Computed values

## tetragonal SrAgSi3 (space group I4mm, no. 107), +1.2% equibiaxial strain in (110)
PBEsol results
volume: 19.5 Å^3/atom

## gamma′-Pt3Al, uniaxial strain ∥ [111]: -2.25%
r2SCAN results
volume: 14.6 Å^3/atom

## rhombohedral ScSb3Se6 (space group R3m, no. 160)
LDA results
volume: 25.3 Å^3/atom

## SrCu2GeSi (space group I4mm)
r2SCAN results
volume: 17.8 Å^3/atom

## tetragonal TiNi3Zn2 (space group P4/mmm, no. 123)
r2SCAN results
volume: 12.1 Å^3/atom

## L12 ZrIr3
LDA results
volume: 15.1 Å^3/atom
experiment: volume = 15.29 Å³/atom (diffraction)

## tetragonal KCuO (space group I4/mmm, no. 139)
PBEsol results
volume: 19.4 Å^3/atom
experiment: volume = 19.82 Å³/atom (diffraction)

## tetragonal K2AlTlTe4 (space group I-42m, no. 121)
BEEF-vdW results
volume: 36.1 Å^3/atom

## Fr2AgAsCl6 (space group Fm-3m), -1.2% biaxial strain in the (001) plane
PBEsol results
volume: 27.4 Å^3/atom

## ZrAuSn2 (space group P4/mmm)
TM results
volume: 20.7 Å^3/atom

## tetragonal Ta2Cu (space group I4/mmm, no. 139)
AM05 results
volume: 15.6 Å^3/atom

## tetragonal ordered Ge0.75Si0.25 (space group P-4m2, no. 115), uniaxial strain ∥ [001]: +1.5%
PBEsol results
volume: 22.1 Å^3/atom

## orthorhombic HfO2 (space group Pbca, no. 61)
PBEsol results
volume: 13.0 Å^3/atom
experiment: volume = 11.04 Å³/atom (diffraction)

## tetragonal FePtCu2 (space group P4mm, no. 99)
EAM (force field) results
volume: 12.2 Å^3/atom

## Hg2Mg2S3Se (space group Pmm2)
TM results
volume: 24.8 Å^3/atom

## CdZn2S3 (space group Cc), at 4 GPa
Stillinger-Weber (force field) results
volume: 20.4 Å^3/atom